* HfZr₂TiO₈ (No. 21), -1% biaxial strain parallel to (001): mBJ (remark: doubtful) hole mass (harmonic mean over directions) 3.485 m_e
* NaLi₃H₄ (No. 47): LDA hole mass (harmonic mean over directions) 0.615 m_e
* InGa2AlO6 (Cm), at 9 GPa: LDA hole mass (harmonic mean over directions) 2.626 m_e
* BaSrZr₂O₆ (No. 25): LDA (remark: doubtful) hole mass (harmonic mean over directions) 1.403 m_e
* cubic Cs₃Sb (No. 225), ε_[110] = -2.4%, uniaxial: PBEsol (remark: doubtful) hole mass (harmonic mean over directions) 0.588 m_e
* beta-CrPO₄ (No. 63), +3% biaxial strain parallel to (001): r2SCAN (remark: not the ground state) hole mass (harmonic mean over directions) 2.132 m_e, largest spin moment on one atom 2.868 μB, mean in-plane stress, positive in tension 9.242 GPa [measured: unstrained CrPO4 (Cmcm): ordered moment = 2.55 μB (for Cr, 5 K, powder neutron diffraction)]
* PbSiO3 (Pm-3m), +1.6% biaxial strain in the (111) plane: GLLB-SC hole mass (harmonic mean over directions) 0.636 m_e
* BaPbSn₂O₆ (No. 38), -1% biaxial strain parallel to (001): PBE hole mass (harmonic mean over directions) 1.565 m_e
* Cs2SnPbCl3Br3 (Pm): PBE+D3(BJ) hole mass (harmonic mean over directions) 0.183 m_e
* ZrPtS₂Se₂ (No. 6): PBE hole mass (harmonic mean over directions) 0.649 m_e
* Mg₃Zn₃S₅Se (No. 156), ε_[112̄0] = -1.5%, uniaxial: LAK hole mass (harmonic mean over directions) 0.528 m_e
* CaH₄ZnO₄, atomically thin sheet, in-plane strain: -1%, biaxial: PBE (remark: doubtful) hole mass (harmonic mean over directions) 1.296 m_e
* SnPtS2Se2 (Pm): LAK hole mass (harmonic mean over directions) 0.382 m_e
* SiO₂ (No. 46), +2% biaxial strain parallel to (001): r2SCAN (remark: doubtful) hole mass (harmonic mean over directions) 3.085 m_e
* CaPbTi₂O₆ (No. 99), ε_[110] = +1.5%, uniaxial: PBE hole mass (harmonic mean over directions) 0.541 m_e, energy relative to the unstrained cell 1.199 meV/atom, uniaxial stress, positive in tension 1.915 GPa
* Li₂TaNbO₆ (No. 148), external pressure of 2 GPa: PBE (remark: doubtful) hole mass (harmonic mean over directions) 1.766 m_e
* Si₂GeO₆ (No. 5), +2.25% biaxial strain parallel to (001): PBEsol (remark: doubtful) hole mass (harmonic mean over directions) 3.176 m_e
* K₆NbPSe₈ (No. 146): PBEsol hole mass (harmonic mean over directions) 1.198 m_e
* WCrO₆ (No. 38): optB88-vdW hole mass (harmonic mean over directions) 1.554 m_e
* BaSr₃Si₄N₈ (No. 8), +3% (001) biaxial strain, out-of-plane dimension fixed: PBEsol hole mass (harmonic mean over directions) 0.837 m_e, energy relative to the unstrained cell 18.81 meV/atom, mean in-plane stress, positive in tension 6.814 GPa
* BaSr₂Ti₃O₉ (No. 123): r2SCAN+rVV10 (remark: doubtful) hole mass (harmonic mean over directions) 1.182 m_e
* Al₂PAs (No. 160): PBEsol hole mass (harmonic mean over directions) 0.279 m_e, shear modulus (Hill average) 42.49 GPa, Young's modulus (Hill average) 108.2 GPa, elastic constant C11 144.3 GPa, elastic constant C12 51.22 GPa
* Sn₃CO₈ (No. 5): PBEsol (remark: doubtful) hole mass (harmonic mean over directions) 3.047 m_e
* Ge3Si3N8 (Imm2), +1.5% biaxial strain in the (001) plane: PBE+D3 hole mass (harmonic mean over directions) 0.726 m_e
* Cd₄SSeTe₂ (No. 156), +1.5% biaxial strain parallel to (0001): PBE (remark: doubtful: the gap is so narrow that the bands may be inverted) hole mass (harmonic mean over directions) 0.133 m_e
* KH₃F₄ (No. 167), ε_[11̄00] = +4.5%, uniaxial: PBE+D4 (remark: doubtful) hole mass (harmonic mean over directions) 7.468 m_e
* W₃MoTe₈ (No. 187): rVV10 (remark: doubtful) hole mass (harmonic mean over directions) 1.413 m_e
* ScInGa2O6 (R3): rSCAN (remark: doubtful) hole mass (harmonic mean over directions) 1.887 m_e
* GeSi3 (Cm), -0.75% uniaxial strain along [100]: PBEsol hole mass (harmonic mean over directions) 0.199 m_e, energy relative to the unstrained cell 0.528 meV/atom, uniaxial stress, positive in tension -1.099 GPa
* GaAl₃P₂As₂ (No. 6), ε_[001] = +2.4%, uniaxial: PBEsol hole mass (harmonic mean over directions) 0.252 m_e, energy relative to the unstrained cell 4.397 meV/atom, uniaxial stress, positive in tension 2.772 GPa
* NaLiAs₂Se₄ (No. 8), ε_[010] = +2%, uniaxial: mBJ hole mass (harmonic mean over directions) 0.623 m_e
* W₄SeTe₇ (No. 156): optB88-vdW (remark: doubtful) hole mass (harmonic mean over directions) 1.294 m_e